formula	symmetry	theory	volume [Å³/atom]	observed
brunogeierite (Fe2GeO4)	-	PBE0	10.7	volume 10.63 Å³/atom (diffraction)
B1 CsH	-	r2SCAN+rVV10	31.0	volume 32.40 Å³/atom (diffraction)
ThCr2Si2-type BaPd2As2	-	PBE0	20.9	-
MnPd	Pm-3m, #221	rVV10	14.8	volume 15.63 Å³/atom (diffraction)